magnesium vanadium oxide (Mg2V2O7) in No. 12 | r2SCAN+D3(BJ) | V/N 11.9 A^3/atom; vs experiment: Mg2V2O7 (P-1): volume = 12.13 Å³/atom (diffraction)
Mo2W2PdPt7 in Pmm2 | DFT-r2SCAN | V/N 15.1 A^3/atom